We ran GGA-PBEsol on VTiCN [R3m] (+2% uniaxial strain along [1-100]) and found that its a-axis length is 2.987 Å, its lattice constant c is 14.43 Å, its density is 5.647 g cm⁻³, its mean nearest-neighbour distance is 2.072 Å, its minimum first-shell distance around Ti is 2.101 Å and its maximum first-shell bond length around titanium is 2.134 Å.
When wurtzite gallium monoarsenide [P6_3mc, No. 186] is calculated with GW (G0W0@LDA), the calculated VBM–CBM gap is 0.96 eV. Experiment gives GaAs (F-43m) a band gap of 1.4 eV (300 K).
We ran GGA-PBE on wurtzite aluminium nitride [P6_3mc, No. 186] (-3% uniaxial strain along [11-20]) (remark: without LO-TO splitting) and found that its highest optical phonon frequency at Γ is 716 cm^-1. Experimentally, AlN (F-43m) has a highest zone-centre phonon of 646 cm⁻¹ (film, infrared spectroscopic ellipsometry).
When Zr3GeO8 [I-42m, No. 121] (-1% uniaxial strain along [110]) is calculated with GGA-PBE, the a-axis length is 5.029 Å, the lattice constant c is 10.59 Å, the density is 5.879 g cm⁻³, the mean nearest-neighbour distance is 1.956 Å, the minimum first-shell distance around O is 1.791 Å and the maximum first-shell bond length around oxygen is 2.201 Å. When unstrained Zr3GeO8 (I-42m) is measured, a = 5.005, c = 10.55 Å (neutron diffraction).
We ran SCAN on Cu2AuIn [F-43m, No. 216] and found that its electronic DOS in a window of about ±0.2 eV centered on the Fermi energy is 0.256 states/eV per atom and its mean Fermi velocity ⟨vF⟩ is 13.17 10⁵ m/s.
When α-AgF2 [Pbca] (-3% uniaxial strain along [100]) is calculated with rev-vdW-DF2, the electronic DOS in a window of about ±0.4 eV centered on the Fermi energy is 0.577 states/eV per atom, the E_strain is 1.470 meV/atom and the σ_uniaxial (tensile > 0) is -1.006 GPa.
We ran vdW-DF-C09 on VSn2Se6 [P-3m1, No. 164] (+3.38% shear strain between [1-100] and [0001]) and found that its electronic DOS in a window of about ±0.2 eV centered on the Fermi energy is 0.381 states/eV per atom, its near-EF spin polarization is 70.38 % and its highest spin magnetic moment among all atomic sites is 1.455 μ_B.
We ran GGA-PBE on InGaO3 [Cm] and found that its effective mass of electrons is 0.20 m₀.
When TiAsCl [P3m1, No. 156] is calculated with PBE+D3(BJ) (remark: doubtful), the average high-frequency dielectric constant is 19.37.
When AlHf2VO8 [I-4] (+3.6% biaxial strain in the (001) plane, other dimensions held) is calculated with GGA-PBE, the E_strain is 42.31 meV/atom and the mean biaxial stress (tension positive) is 16.61 GPa.
When Ba2GaTaO6 [P4/mmm] (+2.4% biaxial strain in the (100) plane) is calculated with GGA-PBEsol, the E_strain is 13.56 meV/atom and the mean biaxial stress (tension positive) is 6.553 GPa.
When rutile tin(IV) oxide is calculated with r²SCAN, the calculated VBM–CBM gap is 1.22 eV. Experimentally, it has a band gap of 3.6 eV (n-type).
When PbGeO2 [P4/nmm] is calculated with r²SCAN+rVV10, the calculated VBM–CBM gap is 1.38 eV.
When NiAs-type manganese monoselenide [P6_3/mmc, No. 194] is calculated with GGA-PBEsol, the atomic volume is 17.6 Å³ per atom. Experimentally, MnSe (P63mc) has a volume of 24.70 Å³/atom (diffraction).
When cubic barium zirconium oxide [Pm-3m, No. 221] (+1.5% uniaxial strain along [001]) is calculated with GGA-PBE, the calculated VBM–CBM gap is 3.09 eV. When unstrained BaZrO3 (cubic perovskite, Pm-3m) is measured, the band gap is 5.3 eV.
When ordered GeZr0.5Ti0.5O3 [I4mm, No. 107] is calculated with WC (remark: doubtful: it includes the strain energy of another functional's geometry), the formation energy per atom is -2.27 eV per atom.